When BaO (NaCl structure, Fm-3m) is measured, the band gap is 3.98 eV (2 K, direct, at X). At the HSEsol level, NiAs-type BaO (P63/mmc) shows a calculated energy band gap of 3.7 eV.

According to DFT-r2SCAN, HfTi₂CN₂ (Imm2) has a crystal density of 8.277 g/cm3, a nearest-neighbor distance averaged over all atoms of 2.146 Å, a unit-cell parameter a of 3.101 Å, a b lattice parameter of 4.358 Å, a c-axis lattice parameter of 9.329 Å and a mean Hf-site bond distance (CN = 6) of 2.215 Å.

According to DFT-r2SCAN, MgCdZnS3 (R3m) (+2% uniaxial strain along [11-20]) has a calculated direct band gap of 2.226 eV.

Experimentally, unstrained Nb2O5 (orthorhombic, Pbam) has a band gap of 3.5 eV. According to DFT-HSE06, the niobium oxide Nb₂O₅ (C2/m) (under uniaxial strain of +2% in the [001] direction) has a calculated direct band gap of 4.177 eV.

According to DFT-PBEsol, the La-Ni-Al compound LaNiAl (P4/nmm) has a K0 of 77 GPa.

In experiments on unstrained CoSn2 (I4/mcm), the volume is 18.42 Å³/atom (diffraction). At the r²SCAN+SOC level, CoSn2 (I4/mcm) (-1.2% uniaxial strain along [100]) shows a V/N of 18 Å³/atom.

According to r²SCAN+rVV10, PbCaSO₆ (P312) has a me* of 0.44 mₑ.

At the PET-OMat-S (machine-learned potential) level, ordered Sn₀.₅Ge₀.₅O₂ (P2₁2₁2) shows a V/N of 11 Å³/atom.

At the DFT-PBEsol level, the W-Pt-Rh compound WPtRh (I4mm) shows a V/N of 15 Å³/atom.

According to SevenNet-0 (machine-learned potential), InSbO3 (R3m) (at 4.5 GPa) has a V/N of 15 Å³/atom.

At the MACE-MPA-0 (machine-learned potential) level, Mg₃BN₃ (P4/mmm) (remark: without LO-TO splitting) shows a maximum zone-center phonon frequency (no LO-TO splitting) of 1762 cm⁻¹.

According to MACE-MPA-0 (machine-learned potential), MgB₂GeO₆ (R3̄) (under biaxial strain of +3% in the (112̄0) plane) has an E_strain of 15.55 meV atom⁻¹ and a mean in-plane stress σ∥ (positive = tensile) of 8.483 GPa.

At the PBEsol+DMFT level, Y2PdRh (P4/mmm) shows a largest long-lived d-shell local moment in the paramagnetic state of 0.066 μ_B, a max. instantaneous d moment of 1.194 μ_B and a quasiparticle mass enhancement factor m*/mb of 1.054.

At the DFT (LDA) level, the silver aluminum tin sulfide AgAlSnS₄ (I4̄) shows a single-crystal elastic constant C13 of 36.09 GPa, a single-crystal elastic constant C33 of 60.67 GPa, a single-crystal elastic constant C44 of 30.32 GPa, a Poisson's ratio (Hill) of 0.286, a longitudinal wave velocity of the polycrystalline aggregate of 4.056 km s⁻¹ and a vt (polycrystal) of 2.219 km s⁻¹.

At the GFN1-xTB (tight binding) level, Al₆P₅As (P4̄m2) shows a K0 of 69 GPa.

At the DFT-r2SCAN level, SrCaMgPBi (Cmc2₁) (remark: doubtful) shows an ε∞ (isotropic average) of 8.638 and a static refractive index n(0) averaged over directions of 2.939.

At the DFT-r2SCAN level, chalcopyrite CdGeP₂ (I4̄2d) (+1% biaxial (001) strain at constant perpendicular cell length) shows an E_strain of 2.274 meV atom⁻¹ and a mean in-plane stress σ∥ (positive = tensile) of 1.587 GPa.

At the vdW-DF-cx level, Zn3CdAl2P2N8 (P1) shows a hole eff. mass (directional harmonic avg.) of 1.090 mₑ.

At the PET-OMAD-S (machine-learned potential) level, In₂BPSb₂ (I4̄m2) shows an arithmetic mean of the Voigt and Reuss shear moduli of 26.94 GPa, an E_Hill of 70.62 GPa, a single-crystal elastic constant C11 of 95.00 GPa, a single-crystal elastic constant C12 of 36.98 GPa, a single-crystal elastic constant C13 of 49.87 GPa and a single-crystal elastic constant C33 of 98.98 GPa.

According to DFT-r2SCAN, the cadmium hafnium oxide Cd₂HfO₄ (C2/m) (under biaxial strain of +2.25% in the (001) plane) (remark: without LO-TO splitting) has a maximum zone-center phonon frequency (no LO-TO splitting) of 676 cm⁻¹.

At the DFT-PBEsol level, Hf4AuZn (Cmmm) shows a V/N of 19 Å³/atom.

At the SOGGA11 level, ZnHg₂SeTe₂ (Imm2) (under uniaxial strain of -3.6% in the [100] direction) (remark: without LO-TO splitting) shows a maximum zone-center phonon frequency (no LO-TO splitting) of 176 cm⁻¹.

According to DFT-PBEsol, SiGe7 (P-4m2) has a V/N of 22 Å³/atom.

At the DFT-PBEsol level, Hg₃S₂Se (R3m) shows a K0 of 57 GPa.

At the DFT-r2SCAN level, the hafnium vanadium nitride HfVN₂ (I4₁/amd) (remark: not the ground state) shows a formation energy of -1.6 eV/atom.

At the DFT-PBEsol level, the thallium erbium telluride TlErTe₂ (R3̄m) (remark: not the ground state) shows a formation energy of -1.0 eV/atom.

According to EAM (force field), Ni5Al3 (Cmmm) (+1% biaxial strain in the (010) plane) has a V/N of 11 Å³/atom.

At the PET-OMAD-S (machine-learned potential) level, the Sc-Nb-W compound ScNbW₄ (F4̄3m) shows a V/N of 17 Å³/atom.

At the AM05 level, the tantalum molybdenum nitride Ta₂Mo₃N₅ (P6̄m2) shows a density of electronic states g(E) within roughly 0.2 eV on either side of the Fermi level of 0.409 states/eV per atom.

At the MS1 level, CuYSSe (P3m1) shows a V/N of 22 Å³/atom.

At the SCAN+rVV10 level, the gold indium bismuth antimonide Au₂In₂BiSb (P4̄m2) shows a calculated energy band gap of 0.0 eV.

At the DFT-r2SCAN level, AgMnO2 (C2/m) (+2% biaxial strain in the (100) plane, other dimensions held) (remark: not the ground state) shows a maximum site-projected spin moment of 3.511 μ_B, an E_strain of 11.84 meV atom⁻¹ and a mean in-plane stress σ∥ (positive = tensile) of 7.241 GPa.